Simulation summary

HSE06 hybrid DFT run on enargite-type Cu₃PSe₄, substitutional mercury on the copper site (site 1 of 2), 16.7% Hg substitution finished: calculated widest band gap in the vicinity of the Fermi level = 0.354 eV, calculated energy gap between occupied and unoccupied states = 0.000 eV [expt.: undoped Cu3PSe4 (Pmn21): band gap = 1.35 eV (optical band gap)]
r2SCAN meta-GGA run on Ca₄NAsTe (Cmcm, orthorhombic), substitutional sulfur on the arsenic site, 1 of 4 replaced finished: calculated widest band gap in the vicinity of the Fermi level = 1.224 eV, calculated energy gap between occupied and unoccupied states = 0.000 eV